Simulation summary

* tetragonal TlInTe2 (I4/mcm): r2SCAN bulk modulus B 23 GPa; vs experimental value: bulk modulus 19.4 GPa (tetragonal TlSe-type (B37), powder, high-pressure synchrotron XRD)
* monoclinic SrMg<sub>2</sub>Ti<sub>2</sub>O<sub>7</sub> (#8), Cm chemical order, 50% hetero-pairs: rigid-ion Morse (force field) bulk modulus B 126 GPa
* tetragonal ScRhSnAl<sub>4</sub> (#123): PET-OMat-S (machine-learned potential) bulk modulus B 93 GPa
* orthorhombic Sc<sub>5</sub>PTe<sub>4</sub> (#71): PBEsol bulk modulus B 74 GPa